First-principles data

Crystal & Symmetry & System & measured & Functional & Remark & Result \\
\hline
Ca1 Ge2 Pd2 & I4/mmm, No. 139 & +3% (001) biaxial strain & - & PET-OMAD-S (machine-learned potential) & - & V/N 18.9 Å³/atom \\
VCrN2 & P63/mmc & - & - & DFT (PBE) & doubtful & V/N 8.4 Å³/atom \\
O6 Si2 Sn1 & C222, No. 21 & under uniaxial strain of +2% in the [010] direction & - & DFT-LDA & - & V/N 15.8 Å³/atom \\
Pb2GeSn & P3m1 & - & - & PET-MAD-S 1.6 (machine-learned potential) & without LO-TO splitting & highest Γ-point phonon frequency 202 cm^-1 \\
zirconium silicate & P4/mmm, No. 123 & - & ZrSiO4 (I41/amd): volume 10.99 Å³/atom (diffraction) & DFT (PBEsol) & - & V/N 9.5 Å³/atom \\
ordered In$_{0.6}$Al$_{0.4}$P & R3m, No. 160 & - & - & MACE-MPA-0 (machine-learned potential) & - & V/N 24.1 Å³/atom \\
BaMgFeH6 & F-43m & - & - & DFT (PBEsol) & without LO-TO splitting & highest Γ-point phonon frequency 1695 cm^-1 \\
Br6 K2 Sc1 Tl1 & Fm-3m, No. 225 & at p = 4 GPa & - & DFT (PBEsol) & - & length of lattice vector a 10.85 Å; D$_{calc}$ 4.197 g/cm^3; mean nearest-neighbor separation 2.838 Å; shortest K–X distance (X in the first shell) 3.840 Å; largest K–ligand distance in the first coordination shell 3.840 Å; volumetric strain -13.57 % \\
ordered In$_{0.5}$Ga$_{0.5}$N & P3m1, No. 156 & under uniaxial strain of -0.5% in the [0001] direction & - & GFN1-xTB (tight binding) & - & strain energy E$_{s}$ 0.176 meV per atom; tension-positive uniaxial stress -0.721 GPa \\
Cd1 O3 V1 & Pm-3m, No. 221 & at p = 12 GPa & Cd1 O3 V1 (Pnma) at ambient pressure: volume 13.39 Å³/atom (diffraction) & PET-OMat-S (machine-learned potential) & - & V/N 10.8 Å³/atom \\
Ge2SeTe & Cm & Cm order with 56% unlike pairs & - & DFT-LDA & doubtful: it includes the strain energy of another functional's geometry & ΔE relative to the Cm ordered structure (39% unlike pairs) 0.192 meV per atom \\
ordered Sn$_{0.25}$Ge$_{0.75}$ & P6$_{3}$mc, No. 186 & - & - & DFT (PBEsol) & doubtful: it includes the strain energy of another functional's geometry & heat of formation 0.06 eV/atom \\
W4SSe7 & P3m1 & +2.4% biaxial strain in the (0001) plane & - & DFT (PBE) & - & calculated E$_{g}$ (direct) 0.813 eV \\
SiC & P-6m2 & - & SiC (R3m): volume 10.33 Å³/atom (diffraction) & PET-MAD-S 1.6 (machine-learned potential) & - & V/N 8.7 Å³/atom \\
Se1 Te1 W1 & P3m1, No. 156 & at p = 2 GPa & - & PBE+D3(BJ) & - & V/N 21.3 Å³/atom \\
Ca2 O4 Rh1 & Cmce, No. 64 & - & - & rSCAN & - & magnetic moment per atom 0.14 μB/atom \\
rutile titanium dioxide & P4$_{2}$/mnm, No. 136 & under uniaxial strain of +2% in the [100] direction & unstrained TiO2 (rutile, P42/mnm): smallest direct gap 3.2 eV & GW (G0W0@PBE) & - & calculated E$_{g}$ (direct) 3.314 eV \\
S4 Sn1 W1 & P-6m2, No. 187 & - & - & PBE+D3(BJ) & - & D$_{calc}$ 6.110 g/cm^3; mean nearest-neighbor separation 2.500 Å; length of lattice vector a 3.361 Å; lattice parameter c 11.97 Å; Sn-site bond length averaged over the 6 nearest neighbours 2.544 Å \\
tetragonal bismuth ferrite & - & +1% (001) biaxial strain & BiFeO3 (perovskite): saturation moment per atom 0.01 μB (in a saturating field, 5 K, weak ferromagnetism of canted antiferromagnet, epitaxial film, SQUID magnetometry) & rev-vdW-DF2 & - & magnetic moment per atom 0.00 μB/atom \\
Be2 Cd3 Se6 Zn1 & P1, No. 1 & - & - & DFT (PBEsol) & - & conduction-band effective mass 0.12 m₀ \\
Mo1 N2 Ta1 & P-6m2, No. 187 & - & - & RPBE & doubtful: it includes the strain energy of another functional's geometry & heat of formation -0.57 eV/atom \\
O3 Pb2 Zn1 & P4mm, No. 99 & - & - & DFT-LDA & - & conduction-band effective mass 0.39 m₀ \\
germanium telluride & - & two-dimensional crystal & - & DFT (PBEsol) & - & EA 3.48 eV \\
ScTaO4 & Cmc21 & - & - & DFT (PBE) & doubtful: it includes the strain energy of another functional's geometry & heat of formation -3.06 eV/atom \\